Computed values

compound, symmetry, theory, shear modulus [GPa], Young's modulus [GPa], lab value
NiPd5In2, P4/nmm, DFT-r2SCAN, 49, 133, -
Ta₆Co₆Si, "R-3m, no. 166", DFT-PBEsol, 131, 335, -
ZrTiO₄, "P2/c, no. 13", DFT-r2SCAN, 47, 131, "ZrTiO4 (alloy, Pbcn): Young's modulus 161 GPa (impulse excitation on ceramics of several porosities)"
Li₂MnGeO₄, "Pmn2₁, no. 31", r2SCAN+U, 41, 106, -
V₂NiH₆, "I4/mmm, no. 139", DFT-PBEsol, 56, 153, -
Mn3CoIr4, P63/mmc, DFT-r2SCAN, 120, 304, -
MgScZrN₃, "Cmcm, no. 63", DFT-r2SCAN, 152, 364, -
RbOs(BO₃)₂, "R-3, no. 148", DFT-r2SCAN, 33, 84, -
ScZr₄Ti₃Fe₁₆, "P-43m, no. 215", DFT-PBEsol, 75, 196, -
Co₈Si, "I4/mmm, no. 139", DFT-r2SCAN, 88, 230, -
CaCo₂N₂, "P-3m1, no. 164", DFT-r2SCAN, 81, 202, -
CuGa₃P₂S₂, "P-4m2, no. 115", r2SCAN+rVV10, 46, 119, -
LaMn₂PN, "Cmcm, no. 63", DFT-r2SCAN, 81, 194, -
CuMnSbO₄F₂, "Pna2₁, no. 33", r2SCAN+U, 57, 152, -
ZrAuIn, "F-43m, no. 216", DFT-r2SCAN, 56, 145, -
wurtzite LiBr, -, r2SCAN+rVV10, 7, 19, "LiBr (NaCl structure, Fm-3m): shear modulus 15.02 GPa (polycrystal, 298 K, Voigt-Reuss-Hill average of single-crystal constants, from single-crystal elastic constants), Young's modulus 37.67 GPa (polycrystal, 298 K, Voigt-Reuss-Hill average of single-crystal constants, from single-crystal elastic constants)"
MgCoAl, "Imma, no. 74", DFT-PBEsol, 65, 162, -
NiAlO₂, "P2₁/m, no. 11", r2SCAN+U, 90, 232, -
HgIn₂SnAs₄, "I-42m, no. 121", r2SCAN+rVV10, 27, 70, -
Ni2Pd4Te, P4/mmm, DFT-PBEsol, 49, 132, -
LiAlTiO₄, "Imma, no. 74", DFT-r2SCAN, 93, 231, -
AcCuO2, R-3m, r2SCAN+rVV10, 23, 64, -
Tb2Ru2O7, Fd-3m, r2SCAN+U, 100, 260, -
Cd₃RhO₆, "Ia-3, no. 206", DFT-r2SCAN, 45, 121, -
ZrTi₃N₄, "Pm-3m, no. 221", DFT-r2SCAN, 184, 453, -
HfVOsAl, "F-43m, no. 216", DFT-r2SCAN, 80, 208, -
Tb₆CrTe₂, "P-62m, no. 189", DFT-r2SCAN, 29, 75, -
MoC, "P4₂mc, no. 105", DFT-r2SCAN, 255.3, 622, -
MgAgAs, "Pnma, no. 62", r2SCAN+rVV10, 19, 54, -
Co₄Ni₄Pd, "I4/mmm, no. 139", DFT-r2SCAN, 97, 252, -
La₂PdAs₂, "P6₃/mmc, no. 194", DFT-r2SCAN, 43, 110, -
Li₂BeO₂, "P4₂/nmc, no. 137", DFT-r2SCAN, 82, 199, -